Simulation summary

Within GLLB-SC, HfZrO4 (Pc) (+2.25% biaxial strain in the (010) plane) is found to have an effective mass of electrons of 2.19 mₑ.
A 2D form of Bi₂S₃ (bismuth sulfide) (in-plane strain: -2%, biaxial) was studied in WC, where its CBM depth below vacuum equals 5.34 eV.
SnPbPt₁₀Si₂ (Pmmm, #47) was studied in GGA-PBEsol, where its density of states within about 0.4 eV of the Fermi energy equals 0.218 states/eV per atom.
Within SevenNet-0 (machine-learned potential), Ga₂ScYO₆ (P2₁/c, #14) (-1% equibiaxial strain in (001)) is found to have a cell volume per atom of 12.0 Å3/atom.
Y2RhZn (P4/mmm) (+3% biaxial strain in the (001) plane) was studied in WC, where its average in-plane normal stress (+ tensile, − compressive) equals 3.684 GPa.
Experimentally, Fe (ferrite (bcc), Im-3m) has a Young's modulus of 211 GPa (293 K, dynamic technique). Experimentally, Fe (α bcc, Im-3m) has a shear modulus of 82 GPa. Fe (iron) (Fm-3m, #225) was studied in GGA-PBEsol, where its density of states within about 0.2 eV of the Fermi energy equals 1.640 states/eV per atom, its mean magnitude of the group velocity on the Fermi surface equals 3.729 10⁵ m/s, its spin polarization near the Fermi level equals -8.89 %, its arithmetic mean of the Voigt and Reuss shear moduli equals 191.8 GPa, its polycrystalline Young's modulus (Hill) equals 467.9 GPa and its single-crystal elastic constant C11 equals 438.6 GPa.
ZrAg₂BaTe₄ (Cmm2, #35) was studied in GGA-PBE, where its directionally averaged hole effective mass (harmonic mean) equals 0.570 mₑ.
Within GGA-PBEsol, AlFeLa₂O₆ (Fm-3m, #225) is found to have an average nearest-neighbor distance of 2.045 Å.
A 2D form of MoSSe was studied in DFT-LDA, where its average in-plane Young's modulus of the sheet equals 126.6 N/m.
Within PET-OMAD-S+D3(BJ) (machine-learned potential), Ga₃InSe₃S (P3m1, #156) (+1% equibiaxial strain in (0001)) is found to have a cell volume per atom of 23.5 Å3/atom.
In₄Si₃O₁₂ (I-43d, #220) was studied in GGA-PBEsol, where its cell volume per atom equals 12.3 Å3/atom.
When Ni (Fm-3m) is measured, the bulk modulus is 186 GPa (isothermal). fcc nickel was studied in DFT-LDA, where its compression modulus equals 257 GPa.
Nb₂GaAsS₄ (P-3m1, #164) was studied in vdW-DF-C09 (remark: doubtful), where its density of states within about 0.2 eV of the Fermi energy equals 0.381 states/eV per atom.
Within RPBE, SnGeSi (Imma, #74) is found to have a cell volume per atom of 27.7 Å3/atom.
Within rVV10, Ga₂S₂Se (P-3m1, #164) (pressure: 1.5 GPa) is found to have a density of states within about 0.2 eV of the Fermi energy of 0.536 states/eV per atom.
CoFe₂Mn (Pmmm, #47) (uniaxial strain ∥ [100]: -2.25%) was studied in GGA-PBEsol, where its magnetic moment equals 2.01 μ_B/atom.
Cd3HgTe4 (P-43m) was studied in DFT-LDA, where its a equals 6.431 Å, its density equals 6.544 g/cm3, its average nearest-neighbor distance equals 2.783 Å, its shortest center-to-vertex distance in the Te coordination polyhedron equals 2.781 Å and its d_max from Te to its first coordination shell equals 2.796 Å.
Within PBE+D3, ZnPbTe₂ (P3m1, #156) is found to have an effective mass of electrons of 0.63 mₑ.
1T-hafnium disulfide (-0.5% equibiaxial strain in (0001)) was studied in PBE+D3(BJ), where its lowest zone-center optical phonon frequency (negative if imaginary) equals 157.5 cm-1.
RbKRhF6 (F-43m) (+0.75% uniaxial strain along [001]) was studied in GGA-PBEsol, where its magnetic moment equals 0.11 μ_B/atom.
Within GGA-PBE, HgSiNP (P3m1, #156) (+1.5% uniaxial deformation along [11-20], cell otherwise fixed) is found to have an average nearest-neighbor distance of 2.007 Å, a shortest center-to-vertex distance in the N coordination polyhedron of 1.679 Å and a d_max from N to its first coordination shell of 1.679 Å.
orthorhombic barium titanate (-0.75% equibiaxial strain in (010)) was studied in GGA-PBEsol, where its d_max from Ba to its first coordination shell equals 2.893 Å and its ε⊥ (normal to the (010) plane) equals 0.341 %.
AlGa₂YN₄ (P2/m, #10) was studied in DFT-LDA, where its lowest zone-center optical phonon frequency (negative if imaginary) equals -86.79 cm-1, its average electronic part of the relative permittivity equals 8.221 and its zero-frequency electronic refractive index (directional average) equals 2.867.
Within GLLB-SC, Ga₂InP₃ (P3m1, #156) is found to have an effective mass of electrons of 0.12 mₑ.
Sn₄GeS₅Se₅ (P3m1, #156) (-3% uniaxial deformation along [11-20], cell otherwise fixed) was studied in PET-OMat-S+D3(BJ) (machine-learned potential), where its energy relative to the unstrained structure equals 7.883 meV/atom and its longitudinal stress in uniaxial tension (+) or compression (−) equals -3.717 GPa.
Within Stillinger-Weber (force field), 2H-zinc sulfide (uniaxial strain ∥ [11-20]: -1%) is found to have an energy relative to the unstrained structure of 0.421 meV/atom and a longitudinal stress in uniaxial tension (+) or compression (−) of -0.685 GPa.
ZrSSe (P-6m2, #187) was studied in r2SCAN+rVV10 (remark: doubtful), where its density of states within about 0.2 eV of the Fermi energy equals 0.136 states/eV per atom.
Sn2SSe (Pmn21) (at 1.5 GPa) was studied in DFT-LDA, where its cell volume per atom equals 23.5 Å3/atom.
Within LDA+U, TaSbO5 (I4mm) is found to have a lowest zone-center optical phonon frequency (negative if imaginary) of -166.5 cm-1.
As measured, Si (Fd-3m) has a band gap of 1.14 eV (undoped). Within HSE06 hybrid DFT, diamond cubic silicon is found to have a computed E_gap of 1.20 eV.
Experiment gives SrC2 (I4/mmm) a volume of 19.09 Å³/atom (diffraction). Within GGA-PBE, strontium carbide-I is found to have a cell volume per atom of 19.3 Å3/atom.
Mg2ZnO3 (P-6m2) (-1.2% uniaxial strain along [1-100]) was studied in HSE06@PBE, where its computed E_gap equals 3.56 eV.